{"formula": "CdHgZnTe3", "sg": "Imm2", "xc": "PBEsol", "remark": "doubtful: the gap is so narrow that the bands may be inverted", "harmonic average of the effective mass of holes over crystal directions [m₀]": 0.057}
{"formula": "zinc-blende CdS", "case": "at p = 2 GPa", "xc": "PBE", "average volume per atom [Å³/atom]": 25.3, "lab value": "CdS (F-43m) at ambient pressure: volume 24.81 Å³/atom (diffraction)"}
{"formula": "Al2SeS", "sg": "P-3m1", "case": "lattice parameters set to Ga2SeS values", "xc": "PBE+D3(BJ)", "static relative permittivity": 8.5}
{"formula": "TiMoSTe3", "sg": "P3m1", "case": "-0.75% strain applied along the [0001] axis", "xc": "LDA", "computed energy band gap [eV]": 0.00}